Simulation summary

[GAM] PdNiLa4N4 in Cmmm, orthorhombic: density of states N(E) averaged over approximately EF ± 0.2 eV = 0.204 states/eV per atom
[TASK] SrSbAsO6 in P312, trigonal, [1-100]–[0001] shear strain: +4.5%: threshold energy for strong absorption (10 per micrometer) = 5.690 eV, power reflection coefficient at 589 nm = 7.265 %, index of refraction at 589 nm = 1.738, extinction coefficient at 589 nm = 0.000, index of refraction at 193 nm = 2.044, extinction coefficient at 193 nm = 0.457
[PBEsol] YCrNi6 in P4/mmm: elastic constant C11 = 261.7 GPa, elastic constant C12 = 122.1 GPa, elastic constant C13 = 132.0 GPa, elastic constant C33 = 253.3 GPa, elastic constant C44 = 84.65 GPa, ν (Hill average) = 0.303
[HSE06] Pt5Ir in C2/m, monoclinic, under an applied pressure of 16 GPa: calculated band gap Eg = 0.00 eV
[PBEsol] RhTiLiGe in F-43m, cubic, keeping the LiHfRhGe lattice: ν (Hill average) = 0.259, longitudinal acoustic velocity (polycrystalline average) = 5.213 km/s, speed of sound (shear waves, polycrystal) = 2.974 km/s, Debye characteristic temperature from elastic data = 402.1 K
[HSE06] InLi2ICl2 in I-42m, tetragonal: electron effective mass = 0.60 m_0
[r²SCAN-L] BiAu in P6_3/mmc, hexagonal: formation energy per atom = -0.01 eV per atom
[r²SCAN+rVV10] 2H-WSe2 in P63/mmc: unit cell dimension a = 3.305 Å, c = 13.17 Å, volumetric mass density = 9.110 g/cm3, mean distance to the closest neighbouring atom = 2.534 Å, minimum first-shell distance around Se = 2.534 Å, longest Se–X distance (X = first-shell neighbor) = 2.534 Å [expt.: a = 3.289, c = 12.988 Å, density = 9.2 g/cm³]
[r²SCAN] CuCoO4 in I4_1md, tetragonal, under an applied pressure of 4 GPa: total magnetic moment per atom = 0.33 μ_B/atom
[LDA] PtFe2 in Fd-3m, cubic, two-up, two-down spin sequence: total magnetic moment per atom = 0.00 μ_B/atom
[TPSS] Mo3S4Te2 in P-3m1, trigonal: calculated band gap Eg = 0.00 eV
[r²SCAN] HfAgScS4 in Imma, orthorhombic: electron effective mass = 0.35 m_0